Crystal; Space group; Case; expt.; Functional; Computed energy band gap [eV]
KNbTe2; P-6m2; -; -; hybrid DFT (HSE06); 1.05
TaCoGe; F-43m; -; -; hybrid DFT (HSE06); 1.76
Cs2(NO3)(N3); P2_1; -; -; hybrid DFT (HSE06); 3.75
LaAc3Al4O12; Im-3m; -; -; hybrid DFT (HSE06); 5.41
Rb3LiAg2Si3Te9; P2_13; -; -; hybrid DFT (HSE06); 2.20
Ga2As2HBr; R3m; -; -; hybrid DFT (HSE06); 1.85
K4Sr28Pb11Bi28; P23; -; -; hybrid DFT (HSE06); 0.39
KB3Se5; P2_1; -; -; r²SCAN+rVV10; 2.26
Sr2HfZrSe2S4; P2_1/c; -; -; r²SCANh; 1.92
Pt2SeI2; I4_1/amd; -; -; DFT (r2SCAN); 1.01
SiC3; F-43m; -; -; QSGW; 2.83
In4GaN5; Cmc2_1; -; Ga0.2In0.8N (alloy, P63mc): band gap = 0.98 eV (film, 10 K, photoluminescence); r²SCAN+rVV10; 0.39
Li5GeP3; Imm2; -; -; DFT (r2SCAN); 0.40
CsNbO3; P2_1/c; -; -; DD-r²SCANH with spin-orbit coupling; 6.56
Sb2Te3; P6_3mc; -; Sb2Te3 (layered quintuple-layer structure, R-3m): band gap = 0.2 eV (scanning tunneling spectroscopy); hybrid DFT (HSE06); 0.49
PtTiO4; Cmmm; start: HSE06; -; GW (G₀W₀@HSE06); 1.73
CsGaTe2; C2/c; -; -; DD-r²SCANH with spin-orbit coupling; 2.48
ZrW2N4; Pnnm; -; -; hybrid DFT (HSE06); 0.00
HfSn3O8; Immm; -; -; DFT (r2SCAN); 2.49
MgZnSiO4; Pnma; -; -; DD-r²SCANH with spin-orbit coupling; 7.16
Na3NbO4; P2/c; -; -; hybrid DFT (HSE06); 5.58
Pd2TeSe; P-6m2; -; -; DFT (r2SCAN); 0.00
delafossite AuAlO2; R-3m; -; -; hybrid DFT (HSE06); 1.75
Lu3Au3Bi4; I-43d; -; -; hybrid DFT (HSE06); 0.61
K2BiTaO6; Fm-3m; -; -; hybrid DFT (HSE06); 2.35
AuSbSe; Pca2_1; -; -; HSE06 with spin-orbit coupling; 0.68
Cu3Au3Nb2Se8; R3m; -; -; hybrid DFT (HSE06); 1.87
Cs4Li2WNiAs4; I222; -; -; hybrid DFT (HSE06); 0.74
YFe3RhAs12; P2_1/m; -; -; DFT (r2SCAN); 0.22
Tl5SrTiNbSe8; P2_1; -; -; hybrid DFT (HSE06); 2.34
Mg2GeS3; P-3m1; -; -; HSE06+D3; 1.70
Pb7Mn2Si6O21; R32; -; -; hybrid DFT (HSE06); 3.59